Computed values

PBE predicts that TaNbP2 in Pmm2 has a volume of 16 Å³/atom.
PBEsol gives InScAl2N4 in Cm a volume of 13 Å³/atom.
GLLB-SC gives MgZn3S4 in Pm (+2.4% strain applied along the [010] axis) a calculated smallest direct gap of 3.967 eV. In the lab, Zn0.75Mg0.25S (alloy, P63mc) shows a band gap of 3.95 eV (film, 300 K, optical transmission).
PBEsol gives ringwoodite (Mg2SiO4) a static dielectric constant of 8. When Mg2SiO4 (forsterite, Pnma) is measured, the static permittivity is 6.3 (commercial microwave dielectric ceramic).
WC gives an isolated sheet of Bi6SSe4Te4 a calculated band gap of 0.8 eV.
PBEsol gives RbKNb2O6 in P4/mmm (remark: doubtful) a hole mass (harmonic mean over directions) of 1.538 m_e.
SCAN predicts that In4PAs3 in Pmm2 (remark: doubtful: the gap is so narrow that the bands may be crossed or inverted) has a calculated band gap of 0.1 eV.
MACE-MPA-0 (machine-learned potential) predicts that V6GaGe in Pm-3 (+2% biaxial strain parallel to (001), zero out-of-plane strain) has an energy relative to the unstrained cell of 8.657 meV/atom and a mean in-plane stress, positive in tension of 5.174 GPa.
PBEsol predicts that CoPdSi2 in P21 ((001) plane strained biaxially by -3%) has a longest distance from Pd to its first shell of neighbours of 2.954 Å and a strain normal to the (001) plane of 4.847 %.
PBEsol predicts that arsenopyrite FeAsS ((100) plane strained biaxially by +2%) (remark: doubtful) has an electron effective mass of 3.03 m_e.
PBE gives Ga4PAs3 in I-42m ((001) plane strained biaxially by -1.5%) a calculated band gap of 0.6 eV. Experimentally, Ga4PAs3 (alloy, F-43m) has a band gap of 1.72 eV (film, photoluminescence).
r2SCAN predicts that Na2HPO4 in P21 (-1% strain applied along the [010] axis) has a calculated band gap of 5.7 eV.